DFT results

Q: What does GGA-PBEsol give for monoclinic Cd2O3Zn (space group Cc, #9) (remark: without LO-TO splitting)?
A: The ω_max(Γ) is 504 cm^-1.

Q: What does WC give for orthorhombic HV (space group Cccm, #66) (lattice parameters set to TaH values)?
A: The density of electronic states g(E) within roughly 0.2 eV on either side of the Fermi level is 0.516 states/eV per atom and the mean magnitude of the group velocity on the Fermi surface is 3.028 10⁵ m/s.

Task: estimate the GGA-PBEsol result for TaMo3C2N2 (space group P3m1).
Answer: wavenumber of the lowest-lying optical phonon at the Brillouin zone centre (negative if imaginary) 125.2 cm^-1

Q: What does Stillinger-Weber (force field) give for trigonal SZn (space group P3m1, #156) (+2% (10-10) biaxial strain, out-of-plane dimension fixed)?
A: The wavenumber of the lowest-lying optical phonon at the Brillouin zone centre (negative if imaginary) is 24.29 cm^-1.

Task: estimate the HSE03 result for In3Al3P5Sb (space group P3m1) (remark: doubtful: the gap is so narrow that the bands may be crossed or inverted).
Answer: calculated minimum direct band gap 0.156 eV

Q: What does r²SCAN give for monoclinic AgAu2RbSe2 (space group C2/m, #12) (lattice parameters set to CsAgAu2Se2 values) (remark: without LO-TO splitting)?
A: The ω_max(Γ) is 242 cm^-1.

Task: estimate the mTASK result for Na6AgAuO2 (space group P-6m2).
Answer: electron effective mass m* 1.75 mₑ

Task: estimate the PBEsol+DMFT result for B2 CoGa (+1% (111) biaxial strain).
Answer: highest long-lived on-site d-electron moment in the paramagnetic (PM) phase 0.221 μ_B, instantaneous d-shell moment (maximum over sites) 1.377 μ_B and QP mass enhancement 1.507

Task: estimate the GGA-PBEsol result for cubic AuMgTiZn (space group F-43m, #216).
Answer: wavenumber of the lowest-lying optical phonon at the Brillouin zone centre (negative if imaginary) 104.5 cm^-1

Q: What does GGA-PBEsol give for orthorhombic AlTi3 (space group Fmmm, #69)?
A: The cell volume per atom is 16.2 Å³ per atom.
As measured, AlTi3 (P63/mmc) has a volume of 16.72 Å³/atom (300 K, diffraction).

Task: estimate the PBEsol+D3 result for triclinic CdMg4Se6Zn (space group P1, #1).
Answer: electron effective mass m* 0.15 mₑ

Task: estimate the HSE result for Al2SnGeSe3S (space group Cm).
Answer: cell volume per atom 24.2 Å³ per atom